DFT results

crystal, space group, case, method, remark, V/N [Å^3/atom], observed
Ta2HfN3, P-6, -, LDA, -, 11.4, -
cesium hexafluoroniobate (CsNbF6), No. 148, -, GGA-PBEsol, -, 18.7, volume 18.22 Å³/atom (diffraction)
theta-Ni2Si, P63/mmc, at 15 GPa, GGA-PBEsol, -, 10.0, Ni2Si (P63/mmc) at ambient pressure: volume 10.22 Å³/atom (diffraction)
CoPtNi2Si4, No. 6, +0.8% axial strain in the [100] direction, GFN1-xTB (tight binding), doubtful: it relaxed to a cell whose proportions differ from the given one's by over 8%, 14.0, -